Ru2Pt [I4/mmm, no. 139] | r²SCAN | V/N: 14.1 Å3/atom
BaInAlGe2 [P3m1, no. 156] | PET-OMAD-S (machine-learned potential) (remark: without LO-TO splitting) | highest phonon wavenumber at q = 0 (without LO–TO splitting): 241 1/cm
W2SeS2Te [Cm, no. 8], ε_[001] = -1%, uniaxial | r²SCAN | calculated E_gap: 0.67 eV
tantala [Cmmm, no. 65], under biaxial strain of +3.6% in the (100) plane | DD-RSH-CAM+SOC | calculated smallest direct gap: 5.013 eV [lab value: unstrained Ta2O5 (Amm2): band gap = 4.0 eV (powder, diffuse reflectance)]
CdLa3O [Pm-3m, no. 221], under uniaxial strain of +2% in the [110] direction, other dimensions fixed | HSE (remark: without LO-TO splitting) | highest phonon wavenumber at q = 0 (without LO–TO splitting): 330 1/cm
PSI [C2/m, no. 12] | AFQMC | cohesive energy: 2.677 eV per atom
Ga4C3 [R-3m, no. 166] | GGA-PBEsol (remark: doubtful: the gap is so narrow that the bands may be inverted) | electron effective mass m*: 0.21 mₑ
RbK2H2F [I4/mmm] | r²SCAN (remark: without LO-TO splitting) | highest phonon wavenumber at q = 0 (without LO–TO splitting): 760 1/cm
SrCaRuH6 [F-43m] | r²SCAN | maximum zone-centre phonon frequency ω_max of the modelled cell: 1818 1/cm | mixing energy relative to Sr2RuH6 and Ca2RuH6 in the Fm-3m structure: 11.93 meV atom⁻¹
W2MoS5Te [Cm, no. 8] | r²SCAN+D3(BJ) | calculated smallest direct gap: 1.452 eV
Ru3InSi2 [P4/mmm, no. 123] | GGA-PBEsol | V/N: 13.6 Å3/atom
PdNiGe2Si2 [R-3m, no. 166] | HISS | V/N: 15.3 Å3/atom
NbIrCo2 [P4/mmm] | PET-OMat-S (machine-learned potential) | bulk modulus K: 243 GPa
MgZrN2 [R-3m, no. 166], at a pressure of 5 GPa | GGA-PBEsol | calculated E_gap: 0.95 eV
SnGe8Si3 [Pmm2, no. 25] | GFN1-xTB (tight binding) | Debye temperature from elastic constants: 309.3 K
Y2Ni2Te [P-6m2, no. 187], under biaxial strain of +1% in the (0001) plane | HSE (remark: without LO-TO splitting) | highest phonon wavenumber at q = 0 (without LO–TO splitting): 220 1/cm
In3AlPAs3 [R3m, no. 160], ε_[1-100] = +1.5%, uniaxial | HSE | V/N: 26.5 Å3/atom
TiAu4Al [Cmmm, no. 65] | GGA-PBEsol (remark: without LO-TO splitting) | highest phonon wavenumber at q = 0 (without LO–TO splitting): 236 1/cm
zinc blende mercuric telluride | PET-OMat-S (machine-learned potential) (remark: without LO-TO splitting) | highest phonon wavenumber at q = 0 (without LO–TO splitting): 102 1/cm [lab value: HgTe (zinc blende, F-43m): highest zone-centre phonon = 116 cm⁻¹ (film, 1.5 K, resonant Raman scattering)]
Pb4S2SeTe [I-4m2, no. 119], at a pressure of 1 GPa | PET-OMAD-S (machine-learned potential) | V/N: 28.0 Å3/atom
CsNaLiTaS4 [I-4, no. 82], at a pressure of 4 GPa | GGA-PBEsol | V/N: 23.7 Å3/atom
BeCd3TeSe3 [R3m] | MACE-MPA-0+D3(BJ) (machine-learned potential) | Voigt–Reuss–Hill shear modulus: 16.30 GPa | Young's modulus E in the Hill approximation: 44.23 GPa | maximum zone-centre phonon frequency ω_max of the modelled cell: 449.8 1/cm | mixing energy relative to BeCd3Se4 and BeCd3Te4 in the P-43m structure: 16.58 meV atom⁻¹ | Voigt-Reuss-Hill Poisson ratio ν_VRH: 0.357 | longitudinal sound speed in the polycrystalline material: 3.630 km/s
BaAuO4 [P-1, no. 2] | HSE | calculated E_gap: 2.24 eV
Ti2W [I4/mmm, no. 139], ε_biax = +3% in the (001) plane, all other strains zero | HSE (remark: without LO-TO splitting) | highest phonon wavenumber at q = 0 (without LO–TO splitting): 303 1/cm